Computed values

r²SCAN predicts that ZnS in P6_3mc, no. 186 (-0.5% uniaxial strain along [1-100]) has a volume of 19.5 Å³/atom. In the lab, unstrained ZnS (16-layer polytype, P63mc) shows a volume of 19.78 Å³/atom (diffraction). SevenNet-0 (machine-learned potential) gives ScZnGa5 in P4/mmm, no. 123 a lowest optical phonon at the zone centre (negative if imaginary) of 21.91 cm⁻¹.